{"formula": "FePd6Au", "sg": "P4/mmm", "case": "+1.5% biaxial strain in the (110) plane", "xc": "DFT-PBE", "density of states N(E) averaged over approximately EF ± 0.2 eV [states/eV per atom]": 0.994, "spin polarization near the Fermi level [%]": -33.44, "maximum site-projected spin moment [μ_B]": 3.309, "energy relative to the unstrained structure [meV/atom]": 5.557, "direction-averaged in-plane stress σip (positive for tension) [GPa]": 3.836}
{"formula": "GeSiN2O", "sg": "Cc", "case": "+0.5% biaxial strain in the (100) plane", "xc": "PET-OMAD-S (machine-learned potential)", "energy relative to the unstrained structure [meV/atom]": 0.582, "direction-averaged in-plane stress σip (positive for tension) [GPa]": 1.395}
{"formula": "Nb2O5", "sg": "Pmmn", "case": "+2.25% biaxial strain in the (010) plane", "xc": "r2SCAN+rVV10", "CBM effective mass [m_e]": 0.83, "measured": "Nb2O5 (α): electron mass = 4 m_e (oxygen-deficient, n-type, Seebeck effect)"}
{"formula": "SnTiPb2O6", "sg": "Fm-3m", "case": "+2% uniaxial strain along [110]", "xc": "DFT-PBE", "remark": "doubtful", "mh* (harmonic average over directions) [m_e]": 0.838}
{"formula": "CuMgO2", "sg": "P3m1", "xc": "DFT (LDA)", "net spin moment [μB/atom]": 0.00}
{"formula": "BiTaK2O6", "sg": "P4/mmm", "case": "at 4 GPa", "xc": "DFT-PBEsol", "atomic volume [Å³ per atom]": 13.3}
{"formula": "Cd5S3Se2", "sg": "R3m", "case": "-1% biaxial strain in the (0001) plane", "xc": "Stillinger-Weber (force field)", "remark": "without LO-TO splitting", "highest phonon wavenumber at q = 0 (without LO–TO splitting) [cm-1]": 375}
{"formula": "Al2CuO4 spinel", "xc": "DFT-PBEsol", "maximum site-projected spin moment [μ_B]": 0.635}
{"formula": "ordered W0.5Mo0.5N", "sg": "Cc", "case": "-2% biaxial strain in the (001) plane", "xc": "DFT-r2SCAN", "remark": "doubtful", "energy relative to the unstrained structure [meV/atom]": 15.38}
{"formula": "ordered Hf0.8Ti0.2C", "sg": "Immm", "case": "+1.6% biaxial strain in the (100) plane, other dimensions held", "xc": "DFT-r2SCAN", "density of states N(E) averaged over approximately EF ± 0.2 eV [states/eV per atom]": 0.124, "energy relative to the unstrained structure [meV/atom]": 11.60, "direction-averaged in-plane stress σip (positive for tension) [GPa]": 9.471}
{"formula": "BiSb3Te6", "case": "ultrathin sheet", "xc": "PBEsol+D3(BJ)", "EA [eV]": 4.32}
{"formula": "PtSi", "sg": "Fm-3m", "xc": "SevenNet-0 (machine-learned potential)", "atomic volume [Å³ per atom]": 15.9, "measured": "PtSi (Pnma): volume = 14.79 Å³/atom (diffraction)"}
{"formula": "TbH2", "sg": "Fm-3m", "case": "-0.75% biaxial strain in the (111) plane", "xc": "DFT-PBEsol", "remark": "not the ground state; doubtful: the cells may differ in a second way, such as a distortion that only some of them made, so their differences needn't come from the stated change", "density of states N(E) averaged over approximately EF ± 0.2 eV [states/eV per atom]": 2.672}
{"formula": "Re3B", "sg": "Cmcm", "case": "-1.5% biaxial strain in the (001) plane", "xc": "DFT-r2SCAN", "density of states N(E) averaged over approximately EF ± 0.2 eV [states/eV per atom]": 0.540, "direction-averaged in-plane stress σip (positive for tension) [GPa]": -9.097}
{"formula": "SrKCO3F", "sg": "P-6m2", "case": "+1.5% uniaxial strain along [0001], other dimensions held", "xc": "DFT-r2SCAN", "energy relative to the unstrained structure [meV/atom]": 1.148, "uniaxial normal stress (compression negative) [GPa]": 1.494}
{"formula": "ordered Hf0.5Ti0.5S2", "sg": "P-3m1", "case": "+2.4% uniaxial strain along [0001], other dimensions held", "xc": "optB88-vdW", "mh* (harmonic average over directions) [m_e]": 0.233, "energy relative to the unstrained structure [meV/atom]": 1.549, "uniaxial normal stress (compression negative) [GPa]": 0.923}